Computed values

ZnCaP [C2/m]; PET-MAD-S 1.6+D3(BJ) (machine-learned potential); atomic volume 20.6 Å³ per atom
CaYSe2 [P4/mmm]; revTPSS; average DOS within approximately ±0.2 eV of the Fermi level 0.309 states/eV per atom; ⟨vF⟩ 7.734 10⁵ m/s
Pt5Mo [P-62m]; PBEsol (remark: without LO-TO splitting); ω_max(Γ) 191 cm^-1
PtTi2ScN [I4/mcm]; SevenNet-0 (machine-learned potential); formation energy -1.24 eV per atom
Ti4SiC2Sb [P-6m2]; LDA; calculated band-gap energy 0.00 eV
KSnSb [R3m]; vdW-DF2; formation energy -0.45 eV per atom
Tl2NbIO6 [R3m]; mBJ (remark: doubtful); effective mass of electrons 2.82 m₀
thallium niobate [R3m]; MACE-MPA-0 (machine-learned potential); lowest q = 0 optical phonon frequency ν_opt (minus sign if imaginary) 93.02 cm^-1
GaNiO3 [P6_3/mmc]; r2SCAN+SOC; average DOS within approximately ±0.2 eV of the Fermi level 0.236 states/eV per atom; maximum atom-resolved spin moment 1.000 Bohr magnetons; max. abs. orbital moment on a single atom 0.047 Bohr magnetons
CdZnBa4 [Cmmm]; r²SCAN (remark: without LO-TO splitting); ω_max(Γ) 93 cm^-1
niobium(V) oxide [C2/m]; MS2; calculated minimum vertical band gap 3.018 eV; vs measured: Nb2O5 (orthorhombic, Pbam): band gap = 3.5 eV
double perovskite strontium aluminum tantalate; HSE06; lattice parameter a 7.785 Å; ρ_calc 6.747 g/cm^3; mean nearest-neighbour distance 2.089 Å; vs measured: a = 7.795 Å (polycrystal)
strontium triarsenide [C2/m], using the SrP3 cell parameters; r²SCAN (remark: without LO-TO splitting); ω_max(Γ) 278 cm^-1
Co4AlNb [F-43m]; SOGGA; formation energy -0.27 eV per atom
Al2GaBSb4 [R3m]; HSE12 (remark: doubtful); calculated minimum vertical band gap 0.276 eV
BiAgBaSe3 [P2_1/m]; PET-MAD-S 1.6 (machine-learned potential); atomic volume 29.3 Å³ per atom
Ag2Ni3Mg [P-3m1]; PET-OMat-S (machine-learned potential); stiffness matrix element C44 29.70 GPa; isotropic Poisson ratio (VRH) 0.389; aggregate compressional wave velocity VP 4.402 km/s; S-wave velocity of the polycrystalline material 1.878 km/s; Debye temperature (elastic) 262.3 K
beta-MoB [Cmcm]; rev-vdW-DF2; average DOS within approximately ±0.2 eV of the Fermi level 0.456 states/eV per atom; ⟨vF⟩ 5.791 10⁵ m/s
Hg2ZnTe3 [I2_12_12_1]; r²SCAN; atomic volume 29.7 Å³ per atom
10H-silicon carbide [P3m1], +0.5% [0001] uniaxial strain; r²SCAN; lowest q = 0 optical phonon frequency ν_opt (minus sign if imaginary) 93.68 cm^-1; ⟨ε∞⟩ 6.625; static refractive index n(0) averaged over directions 2.574; optical anisotropy Δn (ne − no) 0.051; vs measured: unstrained SiC (6-layer polytype, P63mc): size of the birefringence = 0.043 (at 589 nm, Thibault's sodium-light value); unstrained SiC (6H, P63mc): refractive index = 2.53 (at 2431 nm, interference); unstrained SiC (phase not stated): electronic permittivity = 6.7 (approximate)
SnLa3O [Pm-3m]; AM05; average DOS within approximately ±0.2 eV of the Fermi level 0.950 states/eV per atom; modulus of rigidity (Hill average) 39.69 GPa; Young's modulus E in the Hill approximation 101.4 GPa; stiffness matrix element C11 135.3 GPa; stiffness matrix element C12 46.20 GPa; stiffness matrix element C44 36.74 GPa
hafnium silicate [I4_1/amd], +3% isotropic strain within the (001) plane; r²SCAN; strain energy per atom 22.88 meV per atom; direction-averaged in-plane stress σip (positive for tension) 10.56 GPa
HfCdN2 [I4_1/amd]; PBEsol; Debye temperature (elastic) 419.0 K
rhombohedral arsenic tritelluride, -3% [0001] uniaxial strain; r2SCAN+D3(BJ) (remark: without LO-TO splitting); ω_max(Γ) 203 cm^-1; vs measured: unstrained As2Te3 (R-3m): highest zone-centre phonon = 198.3 cm⁻¹ (powder, 295 K, Raman scattering)
Ca3Ag2 [Immm]; PBEsol; average DOS within approximately ±0.2 eV of the Fermi level 0.741 states/eV per atom; modulus of rigidity (Hill average) 13.54 GPa; Young's modulus E in the Hill approximation 35.87 GPa; orientationally averaged unscreened plasma frequency 4.514 eV; ρ0λ averaged over transport directions 13.97 10⁻¹⁶ Ω m²; isotropic Poisson ratio (VRH) 0.324
GaHg2AgTe4 [I-42m], using the AgCd2GaTe4 cell parameters; GW (G0W0@r2SCAN); calculated minimum vertical band gap 0.487 eV
ZnMgCdSSe2 [Cc]; HSE06; calculated minimum vertical band gap 2.682 eV
ScLuCS [R3m]; PBEsol; stiffness matrix element C33 235.9 GPa; stiffness matrix element C44 99.71 GPa; orientationally averaged unscreened plasma frequency 1.788 eV; Drude plasma frequency for light polarized in the basal plane 1.869 eV; c-axis unscreened plasma energy 1.612 eV; ρ0λ averaged over transport directions 83.44 10⁻¹⁶ Ω m²
Sc2AgAsSe2 [I-4m2], +1% [100] uniaxial strain; HSE06; atomic volume 28.0 Å³ per atom
β-Ga2O3 [C2/m]; PET-MAD-S 1.6 (machine-learned potential); mean κ_lat (T = 300 K) 16.50 W/m·K; mean phonon thermal conductivity κph at room temperature, excluding phonon-isotope scattering 16.67 W/m·K; vs measured: thermal conductivity = 21 W/(m K) (β)
GeSb3 [R-3m]; PBEsol (remark: without LO-TO splitting); ω_max(Γ) 149 cm^-1
Zn4CaO5 [I4/mmm]; OFR2 (remark: doubtful: it includes the strain energy of another functional's geometry); formation energy -1.68 eV per atom